Calculated properties

- monoclinic Cu₂SiS₃, without spin polarization: r2SCAN meta-GGA compression modulus 89 GPa
- scandium copper germanide (ScCuGe) (space group P6₃mc, #186): r2SCAN meta-GGA compression modulus 112 GPa
- Ca2AuBi (space group Amm2): r2SCAN+rVV10 compression modulus 45 GPa
- Li₅ZnGeAs (space group P6̄m2, #187), without spin polarization: r2SCAN meta-GGA compression modulus 42 GPa
- Gd₂MgGeO₆ (space group P2₁/c, #14): r2SCAN meta-GGA compression modulus 175 GPa
- La-Zn-Al compound LaZn₂Al₂ (space group I4/mmm, #139): r2SCAN meta-GGA compression modulus 81 GPa
- protactinium cobalt phosphide (Pa₂CoP₂) (space group P6₃/mmc, #194): r2SCAN meta-GGA compression modulus 160 GPa
- Hf2MoRe3 (space group P63/mmc): GGA-PBE compression modulus 243 GPa
- Cr3Si (space group Pm-3n): r2SCAN meta-GGA compression modulus 147 GPa
- Sb₂O₃ (space group P2₁, #4): r2SCAN+rVV10 compression modulus 29 GPa; vs experimental value: Sb2O3 (orthorhombic beta (valentinite), Pccn): bulk modulus 40 GPa (powder, 300 K, synchrotron XRD in diamond anvil cell)
- WOs3 (space group P63/mmc): r2SCAN meta-GGA compression modulus 399 GPa
- NaBeSb (space group P63/mmc): r2SCAN meta-GGA compression modulus 37 GPa
- Y3O4Cl (space group R-3m): r2SCAN+rVV10 compression modulus 75 GPa
- Pa-Pt compound PaPt₃ (space group P6₃/mmc, #194): r2SCAN meta-GGA compression modulus 219 GPa
- Hf-Au-Al compound HfAuAl (space group P6̄m2, #187): r2SCAN meta-GGA compression modulus 141 GPa
- A15 Nb₃Pb (space group Pm3̄n, #223): GGA-PBE compression modulus 154 GPa
- NaAgO2 (space group Cmcm): r2SCAN meta-GGA compression modulus 50 GPa
- samarium manganese cobalt silicide (SmMnCoSi₂) (space group I4̄m2, #119): r2SCAN meta-GGA compression modulus 108 GPa
- sodium vanadium oxide (NaV₂O₄) (space group P2/c, #13): r2SCAN+rVV10 compression modulus 85 GPa
- thallium lutetium niobium oxide (Tl₃LuNb₂O₈) (space group P3̄m1, #164): r2SCAN+rVV10 compression modulus 58 GPa
- SrRu2Sb2 (space group I4/mmm): r2SCAN meta-GGA compression modulus 87 GPa
- molybdenum iridium silicide (MoIrSi) (space group Pnma, #62), without spin polarization: r2SCAN meta-GGA compression modulus 276 GPa
- gadolinium nickel arsenide (GdNiAs) (space group P6₃/mmc, #194): r2SCAN meta-GGA compression modulus 113 GPa
- Rh2FeSi (space group I4/mmm): r2SCAN meta-GGA compression modulus 239 GPa